HSE06 hybrid DFT run on hexagonal Bi1 Rb1 Zn1 (P-6m2) (remark: doubtful: it includes the strain energy of another functional's geometry) finished: E_form = -0.35 eV per atom
vdW-DF2 run on trigonal In3 Ni2 (P-3m1) finished: density of electronic states g(E) within roughly 0.2 eV on either side of the Fermi level = 0.412 states/eV per atom, direction-averaged Drude plasma frequency = 4.646 eV, basal-plane Drude plasma energy ħω_p = 4.973 eV, free-carrier plasma energy in the c direction = 3.909 eV, product of resistivity and electron mean free path, averaged over directions = 15.37 10⁻¹⁶ Ω m², basal-plane ρλ = 13.72 10⁻¹⁶ Ω m²
HSE06 hybrid DFT run on orthorhombic O4 Pb1 Pt1 (Cmmm) (remark: doubtful: it includes the strain energy of another functional's geometry) finished: E_form = -0.63 eV per atom
optB86b-vdW run on rhombohedral Pb3 S1 Sn1 Te3 (R3m) finished: calculated minimum direct band gap = 0.496 eV
PET-OMat-S (machine-learned potential) run on cubic Au1 Mg1 Ti1 Zn1 (F-43m), keeping the MgZrAuZn lattice (remark: without LO-TO splitting) finished: highest phonon wavenumber at q = 0 (without LO–TO splitting) = 219 cm⁻¹
DFT (PBEsol) run on rhombohedral Cu1 Ge1 P1 Se1 (R3m) (remark: without LO-TO splitting) finished: highest phonon wavenumber at q = 0 (without LO–TO splitting) = 378 cm⁻¹
HSE06 hybrid DFT run on tetragonal Bi1 Nb1 O4 (I41/a) finished: ρ_calc = 7.583 g/cc, ⟨dNN⟩ = 1.955 Å, a-axis length = 5.312 Å, lattice parameter c = 11.36 Å, average Nb-site bond length (4 nearest neighbors) = 1.860 Å; vs experimental value: Bi1 Nb1 O4 (phase not stated): density 7.297 g/cm³ (from XRD lattice parameters)
DFT (PBEsol) run on orthorhombic B1 Ni1 (Pnma) finished: V/N = 7.9 Å³ per atom; vs experimental value: B1 Ni1 (Cmcm): volume 8.02 Å³/atom (diffraction)
r2SCAN meta-GGA run on tetragonal Co1 Ga2 V1 (P4/mmm) finished: density of electronic states g(E) within roughly 0.2 eV on either side of the Fermi level = 0.527 states/eV per atom, average band velocity magnitude at EF = 3.398 10⁵ m/s
vdW-DF run on tetragonal Ni1 Ru1 Zn2 (P4/mmm) finished: calculated VBM–CBM gap = 0.00 eV
MS-B86bl run on rhombohedral B5 Ga2 N6 P1 (R3m) finished: density of electronic states g(E) within roughly 0.4 eV on either side of the Fermi level = 0.033 states/eV per atom
PET-OMAD-S (machine-learned potential) run on monoclinic Li1 O8 (Cm) (remark: without LO-TO splitting) finished: highest phonon wavenumber at q = 0 (without LO–TO splitting) = 1502 cm⁻¹
DD-r²SCANH run on rhombohedral Al1 Lu1 S6 Y2 (R3), keeping the Y2ScAlS6 lattice finished: calculated minimum direct band gap = 3.896 eV
r2SCAN meta-GGA run on orthorhombic Ga1 N4 Sc2 Y1 (Cmmm), -2.4% (001) biaxial strain finished: strain energy = 18.19 meV atom⁻¹, average in-plane stress (σxx + σyy)/2 (tensile > 0) = -10.37 GPa
HSE06 hybrid DFT run on trigonal Ca1 Cu2 Ga2 Sc1 (P-3m1) finished: density of electronic states g(E) within roughly 0.2 eV on either side of the Fermi level = 0.320 states/eV per atom, G_Hill = 46.41 GPa, Young's modulus E in the Hill approximation = 112.7 GPa, C11 = 172.4 GPa, C12 = 45.14 GPa, C13 = 20.85 GPa
DFT (PBEsol) run on Ti2NbSn (Fm-3m) finished: V/N = 17.3 Å³ per atom
DFT (PBEsol) run on rhombohedral As2 Be1 K3 Rb1 (R3m) finished: lowest Γ-point phonon frequency excluding acoustic modes (imaginary reported as negative) = 39.81 cm⁻¹
HSE12 run on tetragonal ordered AgGa0.5Al0.5O2 (I-4) finished: V/N = 13.1 Å³ per atom
DFT (PBEsol) run on orthorhombic C1 Co2 (Pnnm) finished: E_form = 0.02 eV per atom; vs experimental value: formation enthalpy 16.8 kJ/mol (298 K)
HLE17 run on InAlB2Sb4 (Pmm2) finished: density of electronic states g(E) within roughly 0.2 eV on either side of the Fermi level = 0.033 states/eV per atom
DFT (PBEsol) run on monoclinic Bi2 Ga1 S6 Sc1 (Pm) finished: E_form = -0.79 eV per atom
HISS run on tetragonal Co1 Ni1 Sc3 Zn1 (I4/mmm) (remark: doubtful: the cells may be in different spin or electronic states, so their differences needn't come from the stated change) finished: density of electronic states g(E) within roughly 0.4 eV on either side of the Fermi level = 0.459 states/eV per atom, Sc3Co2Zn–Sc3Ni2Zn mixing energy (P4/mmm endmembers as reference) = 205.9 meV atom⁻¹
r²SCAN+rVV10 run on tetragonal Mg1 Pt1 Sc1 (I4mm) finished: E_form = -0.81 eV per atom
r2SCAN meta-GGA run on tetragonal Ag1 Cl4 Cu3 (I-42m), +0.8% (001) biaxial strain finished: lowest Γ-point phonon frequency excluding acoustic modes (imaginary reported as negative) = 16.05 cm⁻¹
HSE06 hybrid DFT run on rhombohedral As1 Ca2 Rh3 (R-3m), -1% (0001) biaxial strain finished: density of electronic states g(E) within roughly 0.2 eV on either side of the Fermi level = 0.358 states/eV per atom, strain energy = 2.282 meV atom⁻¹, average in-plane stress (σxx + σyy)/2 (tensile > 0) = -2.289 GPa
r2SCAN meta-GGA run on rhombohedral Al2 Bi3 Ga1 H3 Rb3 (R3), under uniaxial strain of +2% in the [1-100] direction (remark: without LO-TO splitting) finished: highest phonon wavenumber at q = 0 (without LO–TO splitting) = 1614 cm⁻¹
DFT (PBEsol) run on rhombohedral Bi1 K1 Li2 (R-3m) finished: bulk modulus B0 = 15 GPa
HSE06 hybrid DFT run on CuInS2 (P3m1) finished: E_form = -0.52 eV per atom; vs experimental value: CuInS2 (I-42d): formation enthalpy -221.7 kJ/mol, or -0.5744 eV/atom
r²SCAN+D3(BJ) run on monoclinic Br1 Se1 V1 (P21/m), at 6 GPa finished: magnetic moment per atom = 0.67 μ_B/atom
DFT (PBEsol) run on orthorhombic Ga1 Ta1 V1 (Imma) finished: density of electronic states g(E) within roughly 0.2 eV on either side of the Fermi level = 0.733 states/eV per atom
HISS run on K2LaTlI6 (R3), on the lattice of K2YTlI6 finished: calculated minimum direct band gap = 4.242 eV
vdW-DF3-opt1 run on Ru2Pd4NiPtGe4 (I-42m) finished: V/N = 14.9 Å³ per atom